Simulation summary

- Al3NiRu (No. 107), Ru_Ni^× defect, 25-site supercell, all Δμ = 0 relative to the elemental phases: PET-OMat-S (machine-learned potential) energy of formation -0.3 eV
- Au5CuNi6 (No. 25): PET-OMat-S (machine-learned potential) mean atomic volume 16 A^3/atom
- zirconium disulfide (No. 14), (010) surface, 6.3 Å thick film: PBE0@PBE ionization potential (IP) 5.2 eV [lab value: ZrS2 (P-3m1): ionisation energy = 6.9 eV (single crystal, (001) face, photoemission threshold)]
- Ga3InN4 (No. 221): GGA-PBEsol (remark: doubtful: the cell and its end members may not have kept one structure) GaN–InN mixing energy (Fm-3m endmembers as reference) 102.8 meV per atom
- zinc-blende gallium bismuthide, (110) surface, 11.2 Å thick film: GGA-PBEsol E_vac − EF 4.0 eV
- Al5InN6 (No. 8), V_N^× defect (site 5 of 6), 24 atoms per supercell: GGA-PBEsol (remark: doubtful) total spin magnetic moment of the cell 0.312 μ_B, maximum atom-resolved spin moment 0.027 μ_B
- LiTaZr (No. 194): optB86b-vdW density of states N(E) averaged over approximately EF ± 0.2 eV 1.482 states/eV per atom
- LuNbSe4 (P-6m2), under -1% of biaxial strain in the (0001) plane: PBE+D3(BJ) cell length a 3.492 Å, cell length c 13.04 Å
- IrO2 (P42/mnm), (001) surface, 6.3 Å film: LDA specific surface energy 3.1 J m⁻²
- zirconium diselenide (No. 29): GGA-PBEsol cell length a 6.674 Å, b-axis lattice constant 6.335 Å, cell length c 6.381 Å, ρ 6.134 g/cc, mean nearest-neighbor separation 2.634 Å, minimum atomic pair distance r_min 2.582 Å [lab value: ZrSe2 (P-3m1): density = 5.47 g/cm³]
- LaAuO2 (R-3m), (11-20) surface, 3.9 Å film: HSE03 electron affinity χ 1.7 eV
- GeNi2Si (No. 31): SevenNet-0 (machine-learned potential) bulk modulus B0 148 GPa
- cubic antiperovskite ClNa3O, S_Cl defect, 1 out of 8: r²SCAN cell length a 4.459 Å, average bond length at the dopant site (12 nearest neighbors) 3.053 Å, lattice volume change on a per-atom basis 0.144 %
- iron tetraboride, (010) slab, ca. 8 Å thick: GGA-PBE (remark: doubtful) E_vac − EF 5.8 eV
- GaPd2 (No. 62), (001) surface, 7.8 Å thick film: GGA-PBEsol density of states N(E) averaged over approximately EF ± 0.2 eV 0.332 states/eV per atom
- MoO6W (No. 38), Nb_Mo defect, 1 out of 4: GGA-PBE cell length a 7.529 Å, b-axis lattice constant 5.541 Å, cell length c 5.577 Å, average bond length at the dopant site (4 nearest neighbors) 1.902 Å, lattice volume change on a per-atom basis 0.382 %
- Si2CGe (Pmm2), Ga substituting for Si (next to 2 Ge and 2 Si), 1 in 16: GFN1-xTB (tight binding) density of states N(E) averaged over approximately EF ± 0.4 eV 0.241 states/eV per atom
- zinc-blende indium antimonide (No. 216), (110) surface, 9.4 Å thick film: GGA-PBE ionization potential (IP) 4.6 eV [lab value: ionisation energy = 4.77 eV (single crystal, (110) face, photoelectric threshold)]
- C40 tantalum digermanide, (0001) surface, 4.5 Å thick film: GGA-PBEsol density of states N(E) averaged over approximately EF ± 0.2 eV 0.603 states/eV per atom
- C8Si5Zr3 (No. 81), Al_Si defect (site 4 of 4), 1 out of 10: LDA cell length a 5.061 Å, cell length c 7.166 Å, average bond length at the dopant site (4 nearest neighbors) 2.057 Å, lattice volume change on a per-atom basis -4.935 %
- wurtzite cadmium telluride (No. 186): GGA-PBE formation enthalpy -0.5 eV atom⁻¹ [lab value: CdTe (ZnS type, F-43m): formation enthalpy = -24.33 kcal/mol, or -0.5275 eV/atom (298 K)]
- Fe4Ni (Fmmm): EAM (force field) Hill shear modulus 54.36 GPa, Young's modulus (Voigt–Reuss–Hill average) 148.2 GPa
- marcasite-type iron diphosphide, (010) surface, 16.9 Å thick film: r²SCAN (remark: doubtful) ionization potential (IP) 5.5 eV
- MgCd2ZnTe4 (I-4): PET-OMat-S (machine-learned potential) mean atomic volume 34 A^3/atom